Simulation summary

At the r²SCAN level, ScNiRuAl (F4̄3m) shows an interband ε2 at 0.5 eV of 107, an interband ε2 at 0.75 eV of 76, an interband ε2 at 1 eV of 43, an interband ε2 at 1.25 eV of 26, an interband ε2 at 1.5 eV of 15 and an interband ε2 at 2 eV of 13. According to r2SCAN+rVV10, KAuThTe₃ (Cmcm) has a minimum gold–tellurium bond distance d_min of 2.77 Å, a minimum thorium–tellurium bond distance d_min of 3.13 Å and a minimum potassium–tellurium bond distance d_min of 3.52 Å. At the r2SCAN+U level, NiAu₂F₈ (P2₁/c) shows a conduction-band density-of-states effective mass of 6.4 m_0, an effective density of states at the conduction band edge at 300 K of 4.1e+20 cm^-3, an energy separation to the next conduction band of the same spin of 0.00 eV, an effective mass of holes of 5.4 m_0, a valence-band density-of-states effective mass of 5.1 m_0 and an effective density of states for holes at T = 300 K of 2.9e+20 cm^-3. According to r²SCAN, Ba₃Pd₂Sn₄ (C2/m) has a stiffness coefficient c46 of 0.8 GPa. At the r²SCAN level, AgF (P6₃/mmc) shows a formation energy per atom of -1.06 eV per atom. When AgF (Fm-3m) is measured, the formation enthalpy is -205 kJ/mol, or -1.06 eV per atom (at 298 K, from a thermochemical table). At the r2SCAN+rVV10 level, C₆H₁₅N₃O₇ (C2/c) shows an electron effective mass in a direction tilted 11 degrees from the c axis of 27 m_0 and a b-axis electron effective mass of 36 m_0. At the r²SCAN level, V2Te3 (P21/m) shows a TC of 352 K, a mean-field ordering temperature of 697 K, an asymptotic Curie temperature of 484 K and a magnon band width of 295 meV. According to r²SCAN, Nb₃V₈Sn (P3m1) has a spectral extent of optical hyperbolicity of 0.00 eV and an average imaginary part of the interband relative permittivity (800–2500 nm) of 58. According to r²SCAN, HfPtAg (P4/nmm) has an interband ε2 at 3 eV of 16 and an interband ε2 at 5 eV of 14. At the r²SCAN level, Hf₃TiIn (Cmcm) shows a D(EF) with spin-orbit interaction of 0.82 per eV per atom. According to r²SCAN, Nb₅Mo₄Mn (P4/mmm) has a resistivity × MFP, worst axis of 25.9 ×10⁻¹⁶ Ω m². According to r²SCAN, Au2Zn3Al (Cmcm) has a mean net atomic charge of Au from Bader analysis of -1.18 e, a mean net atomic charge of Zn from Bader analysis of 0.24 e and a mean net atomic charge of Al from Bader analysis of 1.63 e.